Formula, Space group, Case, measured, Functional, Remark, Calculated electronic band gap [eV]
tetragonal CuInSnS4, I-4, -, "CuInSnS4 (I-4): band gap 1.4 eV (nanostructure, UV-vis absorption)", HSE06, -, 1.80
tetragonal CdZnTe2, P-4m2, -, -, HSE06, -, 1.82
Ba3Ni6V2O8(AsO4)4, P1, -, -, r2SCAN+U+rVV10, -, 3.44
tetragonal SrBiS2F, P4/nmm, -, "band gap 1.07 eV (tetragonal layered, powder, optical absorption)", HSE06+D3, -, 1.16
bismuthinite (Bi2S3), Pnma, -, "optical gap 1.26 eV (at room temperature, by diffuse reflectance, on a powder)", r2SCAN+rVV10, -, 1.60
monoclinic Li2Nb4O11, C2/c, -, -, r2SCANh, -, 3.96
trigonal ZrSeS, P3m1, -, "ZrSeS (alloy, P-3m1): band gap 1.32 eV (optical absorption)", HSE06+D3, -, 1.05
monoclinic Cu2ZnSiSe2S2, C2, -, -, HSE06, -, 2.47
orthorhombic Ca2NiAlO5, Ima2, -, -, r2SCAN, -, 0.00
Sc2TeSe2, Fddd, -, -, HSE06, -, 0.84
trigonal BaCa2O3, P-3m1, -, -, HSE06, -, 3.85
monoclinic BaPbOTe, C2/m, -, -, HSE06, -, 2.19
Ca2CeO4, Pbam, -, -, HSE06, -, 4.23
hexagonal tungsten dinitride, P6_422, -, -, HSE06, -, 1.62
orthorhombic Ba2Pt4Ge5, Cmcm, -, -, r2SCAN, -, 0.00
NaAl(SO4)2, C2/m, -, -, HSE06, -, 7.92
wurtz-stannite Li2CdSiS4, -, -, band gap 3.76 eV, HSE06, -, 3.87
hexagonal Dy4SeS3, P6_3/mmc, -, -, r2SCAN, 4f levels left out, 0.00
trigonal Sc4In2O9, P-3c1, -, -, DD-r2SCANH with spin-orbit coupling, -, 6.38
monoclinic CuCdAlS3, Cm, -, -, HSE06, -, 1.97
monoclinic neodymium tungstate, C2/c, -, -, HSE06, 4f levels left out, 5.32
monoclinic Mg2Ta2O7, P2_1/c, -, -, HSE06, -, 6.02
rhombohedral Ba4Zr3TiO12, R3m, spin-unpolarized, -, r2SCANh, -, 4.05
orthorhombic Fe5Pt6Ga, Immm, -, -, r2SCAN, -, 0.00